## Au2CuInSn (space group P3m1, no. 156)
PET-OMAD-S (machine-learned potential) results
V/N: 19.4 Å³/atom

## Cd2ZnS2Se (space group I-4m2), +0.5% biaxial strain in the (001) plane
PBE0@PBE results
calculated minimum vertical band gap: 2.728 eV

## orthorhombic lithium manganese dioxide
r2SCAN results
largest local spin magnetic moment μ_spin: 3.602 μB
experiment: ordered moment 3.69 μB (for Mn, at 11 K, by neutron diffraction, on a powder)

## ordered TaAs0.5P0.5 (space group P-6m2, no. 187)
PBEsol results
calculated energy band gap: 0.00 eV

## 2H-elemental silver, +0.5% uniaxial strain along [0001]
SCC-DFTB (tight binding) results
remark: without LO-TO splitting
top zone-centre optical mode: 106 cm^-1

## ordered Mg0.75Zn0.25O (space group Pm-3m, no. 221)
PBEsol results
V/N: 9.4 Å³/atom

## chromium monoboride (space group Cmcm, no. 63), -2% uniaxial strain along [010]
r2SCAN results
lattice parameter a: 2.921 Å
unit-cell parameter b: 7.638 Å
cell parameter along the c axis: 2.911 Å
density: 6.423 g/cm³
average nearest-neighbor distance ⟨dNN⟩: 1.958 Å
shortest B–neighbor distance in the first coordination shell: 1.766 Å
experiment: CrB (Cmcm): a = 2.972, b = 7.865, c = 2.93 Å (powder, X-ray diffraction, on the paper's own axes); unstrained CrB (orthorhombic, Cmcm): density 6.1 g/cm³ (298 K)

## Sc3Y2N5 (space group I4/mmm, no. 139)
PBE results
bulk modulus K: 174 GPa